DFT results

Formula & Symmetry & System & Theory & Remark & Result & expt. \\
\hline
C5FeO5 & C2/c, no. 15 & at 1 GPa & r2SCAN+rVV10 & - & computed energy gap 3.76 eV & - \\
ZrS2 & P6_3mc, no. 186 & +0.5% biaxial strain in the (0001) plane & r2SCAN+rVV10 & - & hole effective mass (harmonic mean over directions) 0.846 m_e; strain energy per atom 0.551 meV/atom; average in-plane stress (tensile positive) 0.811 GPa & - \\
TaMo3 & Immm, no. 71 & - & BEEF-vdW & - & electronic DOS in a window of about ±0.2 eV centered on the Fermi energy 0.472 states/eV per atom & - \\
V6CrGe & P-3, no. 147 & - & vdW-DF3-opt1 & - & electronic DOS in a window of about ±0.4 eV centered on the Fermi energy 1.072 states/eV per atom & - \\
HgVS2 & Pmc2_1, no. 26 & no spin & rVV10 & - & electronic DOS in a window of about ±0.4 eV centered on the Fermi energy 0.612 states/eV per atom; relative energy vs. FM start 7.20 meV per V atom & - \\
Ru2NiAl & Fm-3m, no. 225 & +1% biaxial strain in the (001) plane & PBEsol & - & computed energy gap 0.00 eV & - \\
Cu4CdHgBr8 & Amm2, no. 38 & - & HSE06 & - & computed lowest direct band-gap energy E_dir 1.889 eV & - \\
LaAlO3 & Imma, no. 74 & - & HSE12 & - & atomic volume 10.8 Å^3/atom & LaAlO3 (Pm-3m): volume = 11.08 Å³/atom (diffraction) \\
V3Cr4Si & Pmmm, no. 47 & - & MACE-MPA-0 (machine-learned potential) & without LO-TO splitting & highest Γ-point phonon frequency 356 1/cm & - \\
Sn7S2Se2Te3 & R-3m, no. 166 & - & PBEsol & - & atomic volume 27.4 Å^3/atom & - \\
BaSr3Pd & I4mm & - & PBEsol & - & softest optical mode frequency at q = 0 (negative if unstable) 55.23 1/cm & - \\
Ga4Al3As7 & R3 & at 2 GPa & HSE06 & - & electron effective mass m* 0.33 m_e & - \\
Mn2AgSnTe4 & I-42m, no. 121 & - & MACE-MPA-0 (machine-learned potential) & - & modulus of rigidity (Hill average) 7.06 GPa; Young's modulus E in the Hill approximation 19.83 GPa; Hill-averaged Poisson ratio 0.405; polycrystalline longitudinal sound velocity 2.950 km/s; vt (polycrystal) 1.177 km/s; θD from elastic constants 122.0 K & - \\
CHF3 & P6_3, no. 173 & at 8 GPa & B3PW91 & - & computed lowest direct band-gap energy E_dir 12.95 eV & - \\
C4H8N2O2Se & P-1, no. 2 & - & rVV10 & doubtful & electron effective mass m* 3.47 m_e & - \\
L12 Fe3Ga & Pm-3m, no. 221 & +1% uniaxial strain along [110] & HSE06 & - & computed energy gap 0.00 eV & - \\
Ta4Ga3Al & Pmm2 & - & r2SCAN+SOC & - & enthalpy of formation -0.27 eV per atom & - \\
Ag2SrCaMg2Si2N6 & C2, no. 5 & - & MACE-MPA-0+D3(BJ) (machine-learned potential) & - & atomic volume 12.6 Å^3/atom & - \\
CsVSb & P4/nmm, no. 129 & - & SevenNet-l3i5 (machine-learned potential) & - & atomic volume 39.8 Å^3/atom & - \\
NaLiB2C2 & P-6m2, no. 187 & - & MS2 & doubtful & electron effective mass m* 1.17 m_e & - \\
Ba2Sc2O5 & P4/mmm, no. 123 & - & MACE-MPA-0 (machine-learned potential) & - & bulk modulus B0 106 GPa & - \\
InGaS3 & P6_1, no. 169 & +1% biaxial strain in the (0001) plane & r2SCAN & - & hole effective mass (harmonic mean over directions) 1.873 m_e; strain energy per atom 0.665 meV/atom; average in-plane stress (tensile positive) 0.554 GPa & - \\
In5GaAlN7 & R3m, no. 160 & -1% uniaxial strain along [0001] & r2SCAN & - & electron effective mass m* 0.13 m_e & - \\
Cu3Au-type PtCu3 & - & - & rSCAN & - & computed energy gap 0.00 eV & band gap = 0 eV (ordered L1_2, metallic, no gap) \\